Calculated properties

Within rSCAN, BrPbTeTl (No. 160) (remark: doubtful) is found to have an electron band mass of 0.23 mₑ.
Mg2STe3Zn2 (No. 25) was studied in DFT-PBEsol (remark: doubtful), where its ε_s equals 9.9.
KTaO3 (Pm-3m) was studied in PET-OMat-S (machine-learned potential), where its atomic volume equals 13.1 Å³/atom. Experiment gives it a volume of 12.69 Å³/atom (298 K, diffraction).
Within hybrid DFT (HSE06), AlB3GaN5 (No. 160) (at 20 GPa) (remark: without LO-TO splitting) is found to have a maximum zone-center phonon frequency (no LO-TO splitting) of 1323 1/cm.
GaY3Zn2 (No. 12) was studied in hybrid DFT (HSE06), where its computed band-gap energy equals 0.00 eV.
Cu2LaZn3 (No. 191) was studied in DFT (r2SCAN), where its computed band-gap energy equals 0.00 eV.
Within HISS, CMgNiRh2 (No. 123) is found to have a bulk elastic modulus of 225 GPa.
Within optB88-vdW, C2CrN4Nb4V (No. 8) (+3% biaxial strain in the (100) plane) is found to have a density of states within about 0.4 eV of the Fermi energy of 0.417 states/eV per atom.
PdZn (No. 198) was studied in DFT (r2SCAN), where its ρ equals 9.939 g cm⁻³, its nearest-neighbor distance averaged over all atoms equals 2.584 Å, its lattice parameter a equals 4.860 Å and its average nearest-neighbor distance at the 7-coordinate Zn site equals 2.602 Å.
Within optB86b-vdW, CuZn3 (I4/mmm) is found to have an atomic volume of 13.4 Å³/atom.
KNaTl2I4 (P2/m) (-1.5% uniaxial strain along [100]) was studied in DFT (r2SCAN), where its energy relative to the unstrained structure equals 0.363 meV atom⁻¹ and its uniaxial stress (+ tensile, − compressive) equals -0.183 GPa.
AlCuTa (No. 74) was studied in RPA@r2SCAN, where its E_form equals -0.27 eV/atom.
BiCaLi (No. 139) was studied in DFT (r2SCAN) (remark: without LO-TO splitting), where its maximum zone-center phonon frequency (no LO-TO splitting) equals 290 1/cm.
L10 GaTi was studied in DFT (LDA), where its E_form equals -0.56 eV/atom.
AuNiSn (No. 139) (+1.5% uniaxial strain along [100]) was studied in DFT-PBEsol, where its atomic volume equals 17.0 Å³/atom.
Ag3PS4 (Pmn21) (-1% biaxial strain in the (100) plane) was studied in evGW0@r2SCAN, where its computed band-gap energy equals 2.31 eV. Experimentally, unstrained Ag3PS4 (Pmn21) has an optical gap of 2.43 eV (at room temperature, by diffuse reflectance).
Within DFT (r2SCAN), BaMg3Te4 (No. 123) is found to have a harmonic average of the effective mass of holes over crystal directions of 0.304 mₑ.
Within r2SCAN+D3(BJ), Br2FLa (No. 194) is found to have an atomic volume of 26.9 Å³/atom.
Cs4SSe (No. 123) was studied in GW (G₀W₀@PBEsol), where its computed band-gap energy equals 3.11 eV.
Within HISS, Ag2B2SeTe3 (C2) is found to have an electron band mass of 0.31 mₑ.
Within DFT (r2SCAN), Ba2CdF2Se2 (No. 115) is found to have a lattice parameter a of 4.290 Å, a cell parameter along the c axis of 9.552 Å, a ρ of 5.507 g cm⁻³ and a nearest-neighbor distance averaged over all atoms of 2.664 Å.
CGaTaTi (No. 164) (-1.5% biaxial strain in the (0001) plane) was studied in DFT-PBEsol, where its density of states within about 0.2 eV of the Fermi energy equals 0.267 states/eV per atom, its energy relative to the unstrained structure equals 7.384 meV atom⁻¹ and its average of the two in-plane principal stresses (tension taken as positive) equals -5.871 GPa.
Within DFT (r2SCAN), AgAuBa2Sb2 (No. 7) (-0.5% uniaxial strain along [100]) is found to have a longest Sb bond length in the first coordination shell of 2.784 Å and a mean transverse normal strain of 0.140 %.
NbTa2W3 (No. 38) was studied in PET-MAD-S 1.6 (machine-learned potential) (remark: without LO-TO splitting), where its maximum zone-center phonon frequency (no LO-TO splitting) equals 198 1/cm.
Within DD-r2SCANH, Al2CS (No. 122) is found to have a computed E_g^dir of 2.990 eV.
IrNiPtTa (No. 119) was studied in r2SCAN+rVV10, where its E_form equals -0.60 eV/atom.
Within hybrid DFT (HSE06), hexagonal lanthanum(III) oxide (No. 164) is found to have a computed band-gap energy of 5.32 eV. As measured, it has a band gap of 5.7 eV.
Within hybrid DFT (HSE06), Ag4Cl5Na (No. 139) (-0.75% uniaxial strain along [001]) (remark: without LO-TO splitting) is found to have a maximum zone-center phonon frequency (no LO-TO splitting) of 196 1/cm.
MgSe4Zn3 (No. 38) was studied in hybrid DFT (HSE06), where its computed band-gap energy equals 2.67 eV.
Within SOGGA, TiPdS2 (R-3m) is found to have an E_form of -0.94 eV/atom.
Within hybrid DFT (HSE06), Ba2ZrSnO6 (Fm-3m) (at 4 GPa) is found to have an atomic volume of 14.0 Å³/atom.
SrNiSeO6 (P312) was studied in DFT (LDA), where its E_form equals -1.62 eV/atom.